DFT results

crystal & case & theory & computed minimum direct band gap [eV] & lab value \\
\hline
wurtzite CdTe & (10-10) facet, 7.9 Å thick layer & PBE+D3(BJ) & 1.437 & CdTe (P63mc): band gap 1.47 eV (film, UV-Vis absorption) \\